θ-Al2Cu (space group I4/mcm), +1.2% biaxial strain in the (100) plane by HSE06 -> cell volume per atom 15.0 A^3/atom [measured: unstrained Al2Cu (I4/mcm): volume = 14.96 Å³/atom (diffraction)]
YbAg$_{2}$ (space group Fd$\bar{3}$m) by PBEsol -> cell volume per atom 20.3 A^3/atom [measured: YbAg2 (Imma): volume = 22.93 Å³/atom (diffraction)]
magnesium tetraboride (MgB$_{4}$) (space group Pnma), (100) in-plane biaxial strain of +1.2% by PBEsol -> cell volume per atom 9.0 A^3/atom [measured: unstrained MgB4 (Pnma): volume = 9.04 Å³/atom (diffraction)]
Sc$_{3}$CP (space group Cmcm) by PET-OMAD-S (machine-learned potential) -> cell volume per atom 16.1 A^3/atom
Ni$_{5}$Ag$_{3}$ (space group Pmm2) by PBEsol -> cell volume per atom 12.8 A^3/atom
Cd8SeS3Te4 (space group Pm) by PET-MAD-S 1.6 (machine-learned potential) -> cell volume per atom 30.5 A^3/atom
NiPtCuAl$_{3}$ (space group Pmm2), at a pressure of 2.5 GPa by r2SCAN -> cell volume per atom 15.6 A^3/atom
MoWCoNi2Si4 (space group C2), at 4 GPa by BEEF-vdW -> cell volume per atom 13.9 A^3/atom
Pd$_{3}$Ag (space group Cmmm) by PBEsol -> cell volume per atom 15.0 A^3/atom
monoclinic Ta2ReS6 (space group Cm, #8) by rVV10 -> cell volume per atom 19.1 A^3/atom
Ag$_{2}$Al (space group Cmmm) by SevenNet-l3i5 (machine-learned potential) -> cell volume per atom 17.2 A^3/atom
NiCuAl$_{2}$ (space group P4/mmm), (001) in-plane biaxial strain of +1% by HSE06 -> cell volume per atom 12.6 A^3/atom
C$_{14}$H$_{14}$N$_{4}$O$_{4}$ (space group P$\bar{1}$), at a pressure of 1 GPa by PET-MAD-S 1.6+D3(BJ) (machine-learned potential) -> cell volume per atom 8.6 A^3/atom [measured: C14H14N4O4 (P-1) at ambient pressure: volume = 9.93 Å³/atom (298 K, diffraction)]
MgMn$_{4}$S$_{3}$Se$_{2}$ (space group R3m) by HSE12 (remark: not the ground state) -> cell volume per atom 24.2 A^3/atom
IrPtCo$_{3}$Al$_{5}$ (space group P4mm) by PBEsol -> cell volume per atom 12.3 A^3/atom
GeSi$_{3}$C$_{3}$Sn (space group P3m1), uniaxial strain ∥ [0001]: -3% by r2SCAN -> cell volume per atom 13.8 A^3/atom
ZrWGe (space group P4/nmm) by r2SCAN -> cell volume per atom 17.7 A^3/atom
Nb$_{2}$Cu (space group P6$_{3}$/mmc), at a pressure of 20 GPa by r2SCAN -> cell volume per atom 14.5 A^3/atom
SnSi$_{5}$ (space group R32) by GAM -> cell volume per atom 22.1 A^3/atom
In$_{6}$N$_{4}$PAs (space group P3m1), (0001) in-plane biaxial strain of -2% by PET-OMAD-S (machine-learned potential) -> cell volume per atom 18.3 A^3/atom
ZnIr$_{2}$Ge (space group Fm$\bar{3}$m) by TM -> cell volume per atom 13.7 A^3/atom
Sn$_{3}$Sb$_{4}$ (space group P$\bar{4}$3m), at a pressure of 2 GPa by PBEsol -> cell volume per atom 31.8 A^3/atom
LaAlTeSe (space group Pm), uniaxial strain ∥ [010]: -2.25% by PBEsol -> cell volume per atom 26.0 A^3/atom
W$_{3}$S$_{2}$Se$_{2}$Te$_{2}$ (space group P3m1) by vdW-DF-cx -> cell volume per atom 21.6 A^3/atom
Ta4Pd (space group Fmmm) by r2SCAN -> cell volume per atom 17.4 A^3/atom
V2Pt2Se7Te (space group P3m1), no spin by r2SCAN+D3(BJ) -> cell volume per atom 21.9 A^3/atom
YGaCO (space group P6$_{3}$mc) by AM05 -> cell volume per atom 13.5 A^3/atom
AgCuIn (space group P$\bar{6}$m2), at a pressure of 9 GPa by r2SCAN -> cell volume per atom 15.9 A^3/atom
sodium lanthanum titanate (NaLaTi$_{2}$O$_{6}$) (space group R3) by PBEsol -> cell volume per atom 11.4 A^3/atom
GaB3NPAs2 (space group Cm) by PET-OMAD-S+D3(BJ) (machine-learned potential) -> cell volume per atom 12.2 A^3/atom
PbHfS$_{3}$ (space group Pm$\bar{3}$m) by r2SCAN -> cell volume per atom 24.1 A^3/atom [measured: PbHfS3 (Pnma): volume = 23.40 Å³/atom (diffraction)]
AlB$_{2}$N$_{2}$P (space group Imm2) by SevenNet-l3i5 (machine-learned potential) -> cell volume per atom 9.0 A^3/atom